{"compound": "TiW", "space_group": "Cmmm", "method": "r2SCAN meta-GGA", "V/N [Å³ per atom]": 16.0}
{"compound": "MgMnNa2O4", "space_group": "P2/c", "method": "r2SCAN+U", "V/N [Å³ per atom]": 10.1}
{"compound": "Dy2OsGa3", "space_group": "P63/mmc", "method": "r2SCAN meta-GGA", "V/N [Å³ per atom]": 18.3}
{"compound": "CaGePt", "space_group": "P213", "method": "r2SCAN meta-GGA", "V/N [Å³ per atom]": 22.4, "experiment": "CaGePt (Pnma): volume = 19.59 Å³/atom (diffraction)"}
{"compound": "La2NiO4", "space_group": "Cmce", "method": "r2SCAN+U", "V/N [Å³ per atom]": 13.7, "experiment": "volume = 13.46 Å³/atom (diffraction)"}
{"compound": "defect chalcopyrite Ga2HgTe4", "method": "r2SCAN meta-GGA", "V/N [Å³ per atom]": 32.7}
{"compound": "Sc2TeO6", "space_group": "P321", "method": "r2SCAN meta-GGA", "V/N [Å³ per atom]": 11.8}
{"compound": "Ga2GeMgN4", "space_group": "I-42m", "method": "r2SCAN+rVV10", "V/N [Å³ per atom]": 11.5}
{"compound": "β-Ge2Mo", "method": "r2SCAN meta-GGA", "V/N [Å³ per atom]": 15.0, "experiment": "Ge2Mo (Pnma): volume = 15.65 Å³/atom (diffraction)"}
{"compound": "LiDy6S8", "space_group": "Fm-3m", "method": "r2SCAN meta-GGA", "V/N [Å³ per atom]": 21.9}
{"compound": "Al3FeMn2", "space_group": "P4/mmm", "method": "r2SCAN meta-GGA", "V/N [Å³ per atom]": 13.3}
{"compound": "BaN2Th", "space_group": "P63/mmc", "method": "r2SCAN meta-GGA", "V/N [Å³ per atom]": 19.6}
{"compound": "Zn5TeS4", "space_group": "I-4m2", "method": "r2SCAN meta-GGA", "V/N [Å³ per atom]": 21.2}
{"compound": "Cu3O12Ti4Y", "space_group": "Im-3", "method": "r2SCAN meta-GGA", "V/N [Å³ per atom]": 10.2}
{"compound": "alpha-CoO6V2", "method": "r2SCAN+U", "V/N [Å³ per atom]": 11.2, "experiment": "CoO6V2 (C2): volume = 11.12 Å³/atom (diffraction)"}
{"compound": "C6Hf5Ti", "space_group": "C2/m", "method": "r2SCAN meta-GGA", "V/N [Å³ per atom]": 12.1}
{"compound": "HfZnAl", "space_group": "Imma", "method": "r2SCAN meta-GGA", "V/N [Å³ per atom]": 16.5}
{"compound": "B4Mn2W", "space_group": "Immm", "method": "r2SCAN meta-GGA", "V/N [Å³ per atom]": 8.5}
{"compound": "InMoZr2", "space_group": "P4/mmm", "method": "r2SCAN meta-GGA", "V/N [Å³ per atom]": 20.4}
{"compound": "Li4Nb2Ni3O16Sn3", "space_group": "Cm", "method": "r2SCAN+U", "V/N [Å³ per atom]": 11.0}
{"compound": "B2RuV2", "space_group": "Cmmm", "method": "r2SCAN meta-GGA", "V/N [Å³ per atom]": 9.9}
{"compound": "ScMn2Al5", "space_group": "I4/mmm", "method": "r2SCAN meta-GGA", "V/N [Å³ per atom]": 15.4}
{"compound": "Co3CsO6", "space_group": "C2/m", "method": "r2SCAN+U", "V/N [Å³ per atom]": 14.5}
{"compound": "CdZnTe2", "space_group": "I-42d", "method": "r2SCANh", "V/N [Å³ per atom]": 31.6}
{"compound": "Ba4Zn", "space_group": "I4/mmm", "method": "r2SCAN meta-GGA", "V/N [Å³ per atom]": 52.5}
{"compound": "BeHo2Ir2", "space_group": "C2/c", "method": "r2SCAN meta-GGA", "V/N [Å³ per atom]": 18.6}
{"compound": "CaCo4(TeO3)4Cl2", "space_group": "C2/c", "method": "HSE06+D3", "V/N [Å³ per atom]": 15.3, "experiment": "volume = 15.96 Å³/atom (296 K, diffraction)"}
{"compound": "Ta2CrOs", "space_group": "Fm-3m", "method": "r2SCAN meta-GGA", "V/N [Å³ per atom]": 15.3}
{"compound": "C2HfNb2", "space_group": "Immm", "method": "r2SCAN meta-GGA", "V/N [Å³ per atom]": 13.9}
{"compound": "FeO", "space_group": "Immm", "method": "r2SCAN+U", "V/N [Å³ per atom]": 10.2, "experiment": "FeO (R-3m): volume = 10.04 Å³/atom (12 K, diffraction)"}
{"compound": "Sb2SiTe4", "space_group": "R-3m", "method": "r2SCAN+D4", "V/N [Å³ per atom]": 30.5}
{"compound": "AgIr(SO4)2", "space_group": "C2/m", "method": "r2SCAN+rVV10", "V/N [Å³ per atom]": 12.2}